ordered In0.5Al0.5N [Pmn2_1, #31] (uniaxial [010] strain of +0.8%) was studied in DD-r²SCANH, where its calculated smallest direct gap equals 2.484 eV. In the lab, In0.5Al0.5N (alloy, wurtzite, P63mc) shows an optical gap of 2.56 eV (film, sputtered on sapphire, degenerate n-type 10^20-10^21 cm-3, Burstein-Moss shifted).

PdNi3Si2 [P4mm] was studied in mBEEF, where its N(E) within ~0.2 eV of EF equals 0.152 states/eV per atom.

InZr2N [R-3m, #166] was studied in rVV10, where its atomic volume equals 18 Å³/atom.

Hf2GeN [P6_3/mmc, #194] ((0001) biaxial strain, ε = +1.2%) was studied in SevenNet-l3i5 (machine-learned potential) (remark: without LO-TO splitting), where its highest phonon wavenumber at q = 0 (without LO–TO splitting) equals 408 cm^-1.

Within PBEsol, MoPt2Ni [P4/mmm] is found to have a C12 of 234.7 GPa, a C13 of 204.8 GPa, a C33 of 388.1 GPa, a C44 of 104.3 GPa, a maximum local spin moment of 0.812 μB and an isotropic Poisson ratio (VRH) of 0.330.

WNi4 [I4/m] was studied in HSE06, where its N(E) within ~0.2 eV of EF equals 0.508 states/eV per atom.

Within HSE06+BSE, GaKS2 [C2/c, #15] is found to have a binding energy Eb of the lowest-energy direct exciton of 0.703 eV and a 589 nm refractive index with excitonic contributions included of 2.204.

Within HSE06, Pt2Cu3Ag3 [Fmmm] is found to have a calculated VBM–CBM gap of 0.0 eV.

GaNi2La [R-3m, #166] was studied in TPSS, where its N(E) within ~0.2 eV of EF equals 0.790 states/eV per atom and its Fermi velocity averaged over the Fermi surface equals 3.667 10⁵ m/s.

Within LDA, HfTiP [P-62m] is found to have a N(E) within ~0.2 eV of EF of 0.884 states/eV per atom.

Within WC, AlFe2B2 [Cmmm, #65] is found to have a magnetic moment of 0.5 μ_B/atom. Experimentally, it has a saturation moment per atom of 0.48 μB (2 K, saturation magnetisation).

Within HSEsol, ordered In0.2Al0.8P [R3m, #160] is found to have a calculated smallest direct gap of 2.811 eV and an orientationally averaged effective hole mass (harmonic average) of 0.365 m_e.